First-principles data

With r2SCAN+rVV10, we obtain for rhombohedral Ti2AlC (R-3m) (biaxial ε_∥ = -1.5%, (11-20) plane) a volume of 14 Å³/atom.
With WC, we obtain for tetragonal ordered Mg0.5Cd0.5Se (P-4m2) (biaxial ε_∥ = -1.2%, (001) plane) a volume of 27 Å³/atom.
Calculations on BeZnTe2 (I-42d) with HISS yield a calculated bandgap energy of 3.0 eV.
With mBEEF, we obtain for tetragonal ordered NaBr0.2I0.8 (I4/mmm) (remark: doubtful: it includes the strain energy of another functional's geometry) an E_f of -1.6 eV/atom.
With SevenNet-l3i5 (machine-learned potential), we obtain for C15 TaCo2 (Fd-3m) a volume of 13 Å³/atom. Experimentally, TaCo2 (Fd-3m) has a volume of 12.59 Å³/atom (diffraction).
With LAK, we obtain for cubic Nb3CrC4 (Pm-3m) (biaxial ε_∥ = +1%, (001) plane) a DOS within ~0.2 eV of E_F of 0.287 states/eV per atom, a spin polarization near the Fermi level of -1.82 % and a highest spin moment of any atom of 2.555 Bohr magnetons.
With PET-MAD-S 1.6 (machine-learned potential), we obtain for hexagonal CsY2TlSe4 (P-6m2) (uniaxial strain ∥ [0001]: -1%) a volume of 31 Å³/atom.
With r2SCAN meta-GGA, we obtain for ZnPb2HgS4 (P-42m) a calculated smallest valence-to-conduction band gap at the same k-point of 1.422 eV.